DFT results

Crystal & Space group & Case & Theory & Volume [Å³ per atom] & experiment \\
\hline
ZnTiBi2 & P3m1 & -1.2% biaxial strain in the (0001) plane & PBE & 30.5 & - \\
TaBaO$_{3}$ & Pm-3m, no. 221 & - & optB88-vdW & 13.9 & - \\
YCuCs$_{2}$Br$_{6}$ & Fm-3m, no. 225 & - & PBEsol & 31.5 & - \\
barium indium niobate (Ba$_{2}$InNbO$_{6}$) & P4/mmm, no. 123 & - & r2SCAN+rVV10 & 14.3 & - \\
SnCo$_{2}$Ho$_{6}$ & Immm, no. 71 & - & PBE & 24.7 & - \\
In$_{2}$SrP$_{2}$ & P6$_{3}$/mmc, no. 194 & [0001] axis strained uniaxially by +1.5% & MACE-MPA-0 (machine-learned potential) & 27.1 & unstrained In2SrP2 (P63/mmc): volume 25.86 Å³/atom (90 K, diffraction) \\
AlIn$_{3}$Sb$_{4}$ & Cm, no. 8 & - & PBEsol & 33.2 & - \\
In$_{2}$Ag & R3m, no. 160 & pressurized to 0.5 GPa & PET-MAD-S 1.6 (machine-learned potential) & 22.4 & In2Ag (I4/mcm) at ambient pressure: volume 22.17 Å³/atom (diffraction) \\